First-principles data

## InTi$_{3}$N$_{2}$ [P6$_{3}$/mmc]
anisotropic Eliashberg theory in r2SCAN results
superconducting temperature by anisotropic Eliashberg theory in r2SCAN: 8.2 K

## C54-titanium disilicide, (0 0 1) face
r²SCAN results
work function: 3.6 eV
measured: TiSi2 (Fddd): work function 3.95 eV

## MnPdGe [P-62m]
r²SCAN results
width of the hyperbolic range of photon energy: 0.00 eV
chroma C*: 3
lightness L*: 76
redness a*: 2
yellowness b*: 2
least plasma energy over polarisations: 3.77 eV

## NbIr$_{2}$ [I4$_{1}$/amd]
r2SCAN, from the optical spectrum results
plasma energy of the free electrons: 3.61 eV

## Sc$_{4}$Ni$_{2}$In$_{5}$ [P2/m]
r²SCAN results
bulk modulus: 79 GPa

## kesterite Ag2ZnGeS4 [I-4], temperature: 300, mass of: Ag, mass: 27.0
Boltzmann equation in r2SCAN, with Ag's mass set to 27 results
mean lattice thermal conductivity at 300 K by the Boltzmann equation in r2SCAN, with one element's mass changed: 1.51 W/(m K)
lattice thermal conductivity in its best direction at 300 K by the Boltzmann equation in r2SCAN, with one element's mass changed: 1.53 W/(m K)
lattice thermal conductivity in its worst direction at 300 K by the Boltzmann equation in r2SCAN, with one element's mass changed: 1.48 W/(m K)
ratio of the best direction's lattice thermal conductivity to the worst's at 300 K by the Boltzmann equation in r2SCAN, with one element's mass changed: 1.03
mean lattice thermal conductivity with one isotope of each element at 300 K by the Boltzmann equation in r2SCAN, with one element's mass changed: 1.52 W/(m K)
mean width of the phonons, as a share of their frequency, at 300 K by the Boltzmann equation in r2SCAN, with one element's mass changed: 6.39 %

## Sr4MnTiO8 [Cmmm]
r2SCAN+U results
formation energy: -3.1 eV per atom

## YNb$_{3}$O$_{9}$ [P2$_{1}$/m]
r²SCAN results
density: 5.29 g/cm³
energy above competing phases: 16 meV/atom
cohesive energy: 6.91 eV/atom

## NaAlSe2 [I4/mcm], (100) surface
r²SCAN results
surface energy: 0.2 J/m²

## AgCuHgGeSe$_{4}$ [I$\bar{4}$]
r2SCAN+rVV10 results
bulk modulus: 59 GPa

## Sr$_{3}$Ga$_{4}$O$_{9}$ [P$\bar{1}$], (0 0 1) face
r²SCAN results
surface energy: 0.9 J/m²

## vanadium dioxide(M1) [P2$_{1}$/c], temperature: 300
Boltzmann equation in the hybrid HSE06 results
remark: without scattering by spins
mean lattice thermal conductivity in HSE06 at 300 K: 6.23 W/(m K)
lattice thermal conductivity in its worst direction at 300 K by the Boltzmann equation in HSE06: 5.78 W/(m K)
ratio of the best direction's lattice thermal conductivity to the worst's at 300 K by the Boltzmann equation in HSE06: 1.22
measured: thermal conductivity 3.5 W/(m K) (polycrystal, 99% dense, 295 K, laser flash)

## HfZr2O [C2/c]
r2SCAN+rVV10 results
formation energy: -1.5 eV per atom

## Cd$_{2}$Ge$_{2}$Sb$_{3}$P [C2]
HSE results
calculated least direct gap: 0.44 eV
calculated band gap with spin-orbit coupling: 0.32 eV

## Y$_{2}$ThCo [Pnma]
r²SCAN results
volume: 27 Å³ per atom

## Li$_{3}$TiIn$_{4}$ [P4/mmm]
anisotropic Eliashberg theory in r2SCAN results
superconducting temperature by anisotropic Eliashberg theory in r2SCAN, with any correction for spin-orbit coupling: 1.1 K